First-principles data

When Sr4CuAuBi2 (space group P4/nmm) (2/2 superlattice) is calculated with r²SCAN, the volume is 31.4 Å^3/atom.
We ran OFR2 on Al2AsP (space group P-6m2) (1 + 1 superlattice) and found that its volume is 17.0 Å^3/atom.
When 1T-vanadium ditelluride is calculated with PBEsol+DMFT, the max. long-lived d moment (PM state) is 0.951 μ_B, the largest unscreened (instantaneous) d-shell local moment is 2.122 μ_B and the quasiparticle mass renormalization is 1.908.
We ran r²SCAN on CdTiAl2 (space group P4/mmm) and found that its bulk modulus B is 106 GPa.
We ran r²SCAN on CdSiAsP (space group P-4) (2 + 2 superlattice) and found that its calculated bandgap energy is 1.53 eV.
We ran AFQMC on K2CAs2 (space group C2/m) and found that its E_coh per atom is 3.061 eV per atom.
We ran GGA-PBEsol on CsScCdS3 (space group Cmcm) and found that its strong optical absorption onset E_onset at 10 μm⁻¹ is 2.654 eV, its reflectance at 589 nm is 24.87 %, its refractive index n (λ = 589 nm) is 2.985, its imaginary part of the refractive index at 589 nm is 0.107, its refractive index n (λ = 193 nm) is 1.845 and its imaginary part of the refractive index at 193 nm is 1.443.
When ferroelectric lithium tantalate is calculated with vdW-DF3-opt2, the effective mass of electrons is 1.02 m₀.
When AgLaPt2Al2 (space group P-3m1) is calculated with optB88-vdW (remark: doubtful: it includes the strain energy of another functional's geometry), the ΔHf is -0.94 eV per atom.
When Hf2Ni8AgHg (space group P-4m2) (1 + 1 superlattice) is calculated with GGA-PBEsol, the average DOS within approximately ±0.4 eV of the Fermi level is 0.717 states/eV per atom.
When SnGeSe4 (space group I-4) (3 + 3 superlattice) is calculated with GGA-PBEsol, the volume is 28.7 Å^3/atom.
When BaSrO8 (space group P2/m) (1/1 superlattice) is calculated with DFT-LDA, the average DOS within approximately ±0.4 eV of the Fermi level is 1.093 states/eV per atom.
We ran HSE on B4SbAsP2 (space group Pm) (1 + 1 superlattice) and found that its D_calc is 4.651 g/cm^3, its average nearest-neighbor distance is 2.003 angstrom, its a-axis length is 5.548 angstrom, its b-axis length is 3.340 angstrom, its unit-cell parameter c is 5.817 angstrom and its conventional unit cell angle β is 90.02 degrees.
When indium phosphide (InP) (space group P4_2/mnm) is calculated with mBJ, the effective mass of electrons is 0.13 m₀. As measured, InP (F-43m) has an electron mass of 0.08 m_e (300 K).
We ran GGA-PBEsol on LaAlY2Ag4 (space group P4/mmm) (1 + 1 superlattice) and found that its ΔHf is -0.22 eV per atom.
When SrCaGe2O6 (space group P4/mmm) (1/1 superlattice) is calculated with rigid-ion Morse (force field), the volume is 10.9 Å^3/atom.
When Rb2Al2AsP (space group P2/c) (2/2 superlattice) is calculated with r²SCAN, the ΔHf is -0.58 eV per atom.
We ran r2SCAN+rVV10 on Mo4Co2CuNi (space group Pmm2) (2/2 superlattice) and found that its volume is 12.8 Å^3/atom.
We ran GGA-PBEsol on La2Lu2SiGeO (space group P4/mmm) (2/2 superlattice) and found that its average DOS within approximately ±0.4 eV of the Fermi level is 0.729 states/eV per atom.
We ran GGA-PBEsol on rocksalt hafnium nitride (space group Fm-3m) and found that its volume is 11.4 Å^3/atom. As measured, it has a volume of 11.53 Å³/atom (diffraction).
We ran r2SCAN+rVV10 on PdAg2Au2 (space group Pmmm) (1/1 superlattice) (remark: doubtful: it includes the strain energy of another functional's geometry) and found that its ΔHf is -0.10 eV per atom.
We ran GGA-PBEsol on KBaP (space group F-43m) and found that its ΔHf is -0.69 eV per atom.
When BaLu2O2 (space group I4/mmm) is calculated with GGA-PBEsol, the calculated bandgap energy is 0.00 eV.
We ran OFR2 on HgGeBi2 (space group I-42d) and found that its average DOS within approximately ±0.4 eV of the Fermi level is 0.248 states/eV per atom.